When ordered CsBr₂.₂₅Cl₀.₇₅ (space group R3m) is calculated with HSE06 hybrid DFT, the calculated bandgap is 3.20 eV.

We ran HSE06 hybrid DFT on Mg₂ZnTeO₆ (space group R3) and found that its calculated bandgap is 4.30 eV.

We ran HSE06 hybrid DFT on CaMg₅Sb₄ (space group I-4m2) and found that its calculated bandgap is 0.89 eV.

We ran DD-r²SCANH with spin-orbit coupling on lanthanum fluoroselenide (space group P6₃/mmc) and found that its calculated bandgap is 2.96 eV. In experiments on LaSeF (P63/mmc), the band gap is 2.81 eV (powder, diffuse reflectance).

When CsIF (space group I4/mmm) is calculated with r2SCAN meta-GGA, the calculated bandgap is 2.13 eV.

When TiRhP (space group Pnma) is calculated with DFT (PBEsol), the calculated bandgap is 0.00 eV.

When CaSnP₂Se₆ (space group P-1) is calculated with r2SCAN meta-GGA, the calculated bandgap is 1.84 eV.

When Na₃BaYbN (space group P3m1) is calculated with r2SCAN meta-GGA, the calculated bandgap is 0.00 eV.